Task: estimate the PBE result for cubic barium zirconate in Pm-3m, #221 (+1.2% (110) biaxial strain).
Answer: lowest optical phonon at the zone centre (negative if imaginary) 76.78 cm⁻¹

Task: estimate the r2SCAN result for B<sub>4</sub>N<sub>3</sub>P in P-43m, #215.
Answer: density 3.290 g/cm³, mean distance to the nearest neighbour 1.665 Å, lattice constant a 3.886 Å and mean distance from the B site to its 4 nearest neighbours 1.686 Å

Task: estimate the PBEsol result for pyrochlore lanthanum stannate.
Answer: electron effective mass 0.35 m_e

Task: estimate the PBE result for Mn<sub>2</sub>FePtZn<sub>4</sub> in Pmmm, #47 (uniaxial strain ∥ [100]: +2%, transverse dimensions constant).
Answer: magnetic moment 1.12 μB/atom

Task: estimate the MACE-MPA-0 (machine-learned potential) result for CsCl-type AlRu.
Answer: volume 13.6 Å³/atom
Experimentally, it has a volume of 13.39 Å³/atom (diffraction).

Q: What does PBE0@PBE give for a 2D sheet of lead iodide (PbI<sub>2</sub>) (+1% in-plane biaxial strain)?
A: The ionization potential is 7.20 eV.

Task: estimate the LDA result for phosphorus (P) in Cmce, #64 (0.5 GPa).
Answer: density of states within about 0.2 eV of the Fermi level 0.071 states/eV per atom

Q: What does GW (G0W0 from LDA) give for InGaP<sub>2</sub> in P3m1, #156 (-2.4% (0001) biaxial strain)?
A: The calculated band gap is 1.46 eV.
Experiment gives InGaP2 (phase not stated) a band gap of 1.83 eV (p-type).

Task: estimate the PBEsol result for a 2D sheet of HfTiS<sub>4</sub> (+3% in-plane biaxial strain).
Answer: calculated band gap 0.64 eV

Q: What does PBEsol give for lithium iron phosphate (LiFePO<sub>4</sub>) in Pnma, #62 (+0.5% [100] uniaxial strain) (remark: not the ground state)?
A: The longest distance from P to its first shell of neighbours is 1.569 Å and the mean transverse strain is -0.116 %.

Task: estimate the EAM (force field) result for Zr<sub>6</sub>Co<sub>7</sub>Al<sub>16</sub> in Fm-3m, #225.
Answer: volume 16.3 Å³/atom

Task: estimate the PBE result for Hf<sub>2</sub>Ti<sub>3</sub>N<sub>5</sub> in R-3m, #166 (-1% (0001) biaxial strain).
Answer: volume 10.3 Å³/atom

Q: What does PBEsol give for PdPt<sub>2</sub> in P-3m1, #164 (using the PdNi<sub>2</sub> cell parameters)?
A: The lowest optical phonon at the zone centre (negative if imaginary) is 121.6 cm⁻¹.

Task: estimate the GFN1-xTB (tight binding) result for Al<sub>2</sub>AsP in P3m1, #156 (+3% (10-10) biaxial strain).
Answer: lowest optical phonon at the zone centre (negative if imaginary) 70.05 cm⁻¹

Q: What does PBEsol give for Sn<sub>4</sub>S<sub>5</sub>Se<sub>3</sub> in Cm, #8?
A: The electron effective mass is 0.36 m_e.

Task: estimate the PBEsol result for NaNbO3 in Pm-3m.
Answer: formation energy -2.59 eV/atom
Measurements on NaNbO3 (rhombic, Pbcm) find a formation enthalpy of -1325 kJ/mol (298 K).